Simulation summary

| Formula | Space group | System | Method | Result | measured |
|---|---|---|---|---|---|
| rhombohedral Y9Sc2Ga3S21 | R3, No. 146 | temperature: 300 | r²SCAN | r2SCAN-BTE phonon thermal conductivity at 300 K, maximised over all directions 1.87 W m-1 K-1; direction-averaged phonon thermal conductivity of the isotopically pure crystal at 300 K from the Boltzmann transport equation with r2SCAN 1.59 W m-1 K-1; relative weight of four-phonon processes in the scattering of heat-conducting phonons at 300 K (r2SCAN Boltzmann transport) 4.2 %; κ-weighted median phonon MFP (r2SCAN, BTE, 300 K) 54.1 nm; lattice thermal conductivity along the a axis at 300 K from the Boltzmann transport equation with r2SCAN 1.46 W m-1 K-1; κ_lat,b (300 K, BTE, r2SCAN) 1.46 W m-1 K-1 | - |
| pyrite-type GeN2 | Pa-3 | - | r²SCAN | r2SCAN-BTE phonon thermal conductivity at 300 K, maximised over all directions 77.26 W m-1 K-1 | - |
| 2H-CuAlO2 | P63/mmc | - | r²SCAN | r2SCAN-BTE phonon thermal conductivity at 300 K, maximised over all directions 78.49 W m-1 K-1 | - |
| rhombohedral RaMg2Sb2O8 | R-3, No. 148 | - | r²SCAN | r2SCAN-BTE phonon thermal conductivity at 300 K, maximised over all directions 1.91 W m-1 K-1 | - |
| double perovskite Ca2ScNbO6 | - | temperature: 300 | r²SCAN | r2SCAN-BTE phonon thermal conductivity at 300 K, maximised over all directions 5.18 W m-1 K-1; direction-averaged phonon thermal conductivity of the isotopically pure crystal at 300 K from the Boltzmann transport equation with r2SCAN 4.88 W m-1 K-1; relative weight of four-phonon processes in the scattering of heat-conducting phonons at 300 K (r2SCAN Boltzmann transport) 11.0 %; κ-weighted median phonon MFP (r2SCAN, BTE, 300 K) 26.0 nm; lattice thermal conductivity along the a axis at 300 K from the Boltzmann transport equation with r2SCAN 4.80 W m-1 K-1; κ_lat,b (300 K, BTE, r2SCAN) 4.64 W m-1 K-1 | - |
| half-Heusler ScRhTe | - | - | r²SCAN | r2SCAN-BTE phonon thermal conductivity at 300 K, maximised over all directions 13.13 W m-1 K-1 | - |
| OsSb4 | C2/m | - | r²SCAN | r2SCAN-BTE phonon thermal conductivity at 300 K, maximised over all directions 19.05 W m-1 K-1 | - |
| CsNdHgSe3 | Cmcm | - | r²SCAN | r2SCAN-BTE phonon thermal conductivity at 300 K, maximised over all directions 1.07 W m-1 K-1 | - |
| LN-type ZnSnO3 | - | - | r²SCAN | r2SCAN-BTE phonon thermal conductivity at 300 K, maximised over all directions 8.80 W m-1 K-1 | - |
| Cu2GaAlTe4 | I-4 | - | r2SCAN+rVV10 | r2SCAN-BTE phonon thermal conductivity at 300 K, maximised over all directions 12.23 W m-1 K-1 | - |
| Be2Sn2As3P | C2 | - | r2SCAN+rVV10 | r2SCAN-BTE phonon thermal conductivity at 300 K, maximised over all directions 25.52 W m-1 K-1 | - |
| rhombohedral ordered MgSe0.5S0.5 | R-3m, No. 166 | temperature: 300 | r2SCAN+rVV10 | r2SCAN-BTE phonon thermal conductivity at 300 K, maximised over all directions 6.09 W m-1 K-1; direction-averaged phonon thermal conductivity of the isotopically pure crystal at 300 K from the Boltzmann transport equation with r2SCAN 6.28 W m-1 K-1; relative weight of four-phonon processes in the scattering of heat-conducting phonons at 300 K (r2SCAN Boltzmann transport) 11.0 %; κ-weighted median phonon MFP (r2SCAN, BTE, 300 K) 15.9 nm; lattice thermal conductivity along the a axis at 300 K from the Boltzmann transport equation with r2SCAN 6.09 W m-1 K-1; κ_lat,b (300 K, BTE, r2SCAN) 6.09 W m-1 K-1 | - |
| monoclinic ordered CuAlTe1.5S0.5 | C2, No. 5 | - | r²SCAN | r2SCAN-BTE phonon thermal conductivity at 300 K, maximised over all directions 7.65 W m-1 K-1 | - |
| NaMgSb | P4/nmm | - | r²SCAN | r2SCAN-BTE phonon thermal conductivity at 300 K, maximised over all directions 2.79 W m-1 K-1 | - |
| rhombohedral Sb2TeBr | R-3m, No. 166 | - | r2SCAN+rVV10 | r2SCAN-BTE phonon thermal conductivity at 300 K, maximised over all directions 2.86 W m-1 K-1; isotope effect P = κ_pure/κ_nat − 1 on the lattice thermal conductivity at 300 K in vdW-corrected r2SCAN 0.74 % | - |
| chalcopyrite CuGaS2 | I-42d, No. 122 | temperature: 300 | r2SCAN+rVV10 | r2SCAN-BTE phonon thermal conductivity at 300 K, maximised over all directions 13.50 W m-1 K-1; direction-averaged phonon thermal conductivity of the isotopically pure crystal at 300 K from the Boltzmann transport equation with r2SCAN 12.57 W m-1 K-1; relative weight of four-phonon processes in the scattering of heat-conducting phonons at 300 K (r2SCAN Boltzmann transport) 14.7 %; κ-weighted median phonon MFP (r2SCAN, BTE, 300 K) 224.9 nm; lattice thermal conductivity along the a axis at 300 K from the Boltzmann transport equation with r2SCAN 11.97 W m-1 K-1; κ_lat,b (300 K, BTE, r2SCAN) 11.97 W m-1 K-1 | thermal conductivity = 9.3 W/(m K) (295 K) |
| tetragonal ordered Mg0.2Zn0.8Te | I-4, No. 82 | temperature: 300 | r2SCAN+rVV10 | r2SCAN-BTE phonon thermal conductivity at 300 K, maximised over all directions 14.59 W m-1 K-1; direction-averaged phonon thermal conductivity of the isotopically pure crystal at 300 K from the Boltzmann transport equation with r2SCAN 14.80 W m-1 K-1; relative weight of four-phonon processes in the scattering of heat-conducting phonons at 300 K (r2SCAN Boltzmann transport) 21.1 %; κ-weighted median phonon MFP (r2SCAN, BTE, 300 K) 485.6 nm; lattice thermal conductivity along the a axis at 300 K from the Boltzmann transport equation with r2SCAN 14.59 W m-1 K-1; κ_lat,b (300 K, BTE, r2SCAN) 14.59 W m-1 K-1 | - |
| MgZnS2 | Pna21 | temperature: 300, grain: 20 | r²SCAN | r2SCAN-BTE phonon thermal conductivity at 300 K, maximised over all directions 13.74 W m-1 K-1; direction-averaged phonon thermal conductivity of the isotopically pure crystal at 300 K from the Boltzmann transport equation with r2SCAN 13.02 W m-1 K-1; relative weight of four-phonon processes in the scattering of heat-conducting phonons at 300 K (r2SCAN Boltzmann transport) 8.4 %; κ-weighted median phonon MFP (r2SCAN, BTE, 300 K) 182.7 nm; lattice thermal conductivity along the a axis at 300 K from the Boltzmann transport equation with r2SCAN 11.72 W m-1 K-1; κ_lat,b (300 K, BTE, r2SCAN) 12.36 W m-1 K-1 | - |
| layered hexagonal MgMoN2 | - | - | r²SCAN | r2SCAN-BTE phonon thermal conductivity at 300 K, maximised over all directions 67.24 W m-1 K-1 | - |
| Cu2InBSe4 | I-4 | - | r²SCAN | r2SCAN-BTE phonon thermal conductivity at 300 K, maximised over all directions 3.39 W m-1 K-1 | - |
| tetragonal Ag2CdSnTe4 | I-42m, No. 121 | - | r2SCAN+rVV10 | r2SCAN-BTE phonon thermal conductivity at 300 K, maximised over all directions 0.98 W m-1 K-1 | - |
| orthorhombic MgCd2O3 | Cmc21, No. 36 | - | r²SCAN | r2SCAN-BTE phonon thermal conductivity at 300 K, maximised over all directions 11.09 W m-1 K-1 | - |
| monoclinic ZrO2 | P21/m, No. 11 | - | r²SCAN | r2SCAN-BTE phonon thermal conductivity at 300 K, maximised over all directions 14.88 W m-1 K-1 | - |
| monoclinic LaIn3N4 | Cm, No. 8 | - | r²SCAN | r2SCAN-BTE phonon thermal conductivity at 300 K, maximised over all directions 23.65 W m-1 K-1 | - |